DFT results

formula	symmetry	case	experiment	functional	remark	result
intermetallic Zr3Ir6Fe2Co	C2/m	-	-	r2SCAN meta-GGA	doubtful: it relaxed to a cell whose proportions differ from the given one's by over 8%	ΔHf -0.57 eV per atom
intermetallic Ti4GaSn	P-6m2	-4.5% biaxial strain in the (11-20) plane	-	mBEEF	-	electronic density of states near the Fermi level (within about 0.2 eV) 0.856 states/eV per atom; total energy per atom referenced to zero strain 71.71 meV atom⁻¹; average in-plane normal stress (+ tensile, − compressive) -14.63 GPa
Mn2Ge	P63/mmc	+1.5% shear strain between [0001] and [11-20]	-	r2SCAN meta-GGA	-	lowest zone-center optical phonon frequency (negative if imaginary) 120.4 cm-1
Sc2Ru3Ga	Cmmm	-	-	DFT (PBEsol)	-	ΔHf -0.47 eV per atom
nickel cyanamide	Cmcm	-	-	DFT-LDA	-	net magnetization 0.00 Bohr magnetons per atom
strontium platinum gallium silicide (SrPtGa2Si)	I4mm	-	-	r2SCAN meta-GGA	-	electronic density of states near the Fermi level (within about 0.2 eV) 0.382 states/eV per atom; direction-averaged Drude plasma frequency 5.451 eV; ωp (basal plane) 5.505 eV; Drude plasma energy ħω_p along the c axis 5.340 eV; orientationally averaged ρλ figure of merit 13.00 10⁻¹⁶ Ω m²; ρλ perpendicular to the c-axis 12.38 10⁻¹⁶ Ω m²
indium lead antimonide (InPbSb2)	R-3m	-	-	HSE06 hybrid DFT	-	electronic density of states near the Fermi level (within about 0.2 eV) 0.493 states/eV per atom; mean carrier speed at the Fermi energy 9.312 10⁵ m/s; Hill shear modulus 21.35 GPa; VRH Young's modulus 56.46 GPa; C11 82.83 GPa; C12 32.07 GPa
orthorhombic perovskite potassium niobium oxide	-	+1.6% biaxial strain in the (010) plane, other dimensions held	-	DFT (PBEsol)	-	calculated Eg^dir 2.832 eV
zirconium niobium carbide (Zr2NbC)	P-6m2	-	-	DFT (PBEsol)	-	mean atomic volume 17.0 Å^3/atom
YPb2	Cmcm	-	volume = 27.77 Å³/atom (diffraction)	r2SCAN meta-GGA	-	mean atomic volume 28.5 Å^3/atom
CsLi2Br3	P-4m2	-	-	LAK	-	calculated energy band gap 5.47 eV
Zr2VMo	R-3m	-	-	MACE-MPA-0 (machine-learned potential)	-	Hill shear modulus 22.43 GPa; VRH Young's modulus 63.51 GPa; C11 154.0 GPa; C12 106.0 GPa; C13 116.7 GPa; C33 144.5 GPa
Na6OTe2	Fm-3m	-	-	HSE06 hybrid DFT	-	mean atomic volume 25.0 Å^3/atom
intermetallic CoPt4Ni	P4/mmm	-	-	r2SCAN meta-GGA	-	C13 185.4 GPa; C33 318.9 GPa; C44 111.2 GPa; maximum local spin moment 2.232 Bohr magnetons; Poisson's ratio (Hill) 0.319; polycrystalline P-wave velocity 4.607 km/s
Cu2GeS3	P31m	-	-	r2SCAN meta-GGA	-	electronic density of states near the Fermi level (within about 0.4 eV) 0.367 states/eV per atom
K3VS2Se2	Cmm2	-	-	r2SCAN meta-GGA	-	calculated energy band gap 2.11 eV
sodium iridium telluride (NaIrTe2)	P-3m1	-	-	HSE06 hybrid DFT	-	lowest zone-center optical phonon frequency (negative if imaginary) 108.2 cm-1
CaMg2Bi2	P-3m1	-	-	HSE06 hybrid DFT	-	calculated Eg^dir 1.076 eV
α-Zr	P63/mmc	+1.5% shear strain between [11-20] and [0001]	-	r2SCAN meta-GGA	-	mean nearest-neighbor separation 3.170 Å; min. Zr–1NN distance 3.170 Å; maximum first-shell Zr–neighbour separation r_max 3.241 Å
strontium calcium magnesium antimonide (SrCa2Mg6Sb6)	P-31m	-	-	PET-OMat-S (machine-learned potential)	-	ΔHf -0.72 eV per atom
zirconium nickel silicide (ZrNi2Si2)	I4/mmm	at 10 GPa	-	SevenNet-0 (machine-learned potential)	-	lowest zone-center optical phonon frequency (negative if imaginary) 129.1 cm-1
SiGe	P4_322	+2.4% uniaxial strain along [001], other dimensions held	-	DFT (PBEsol)	-	total energy per atom referenced to zero strain 5.177 meV atom⁻¹; tension-positive uniaxial stress 3.227 GPa
intermetallic YNb2Ni2	I4/mmm	-	-	r²SCAN+rVV10	-	mean atomic volume 17.7 Å^3/atom
LiCdSeI	R3m	-	-	DFT (PBEsol)	without LO-TO splitting	top zone-centre optical mode 360 cm-1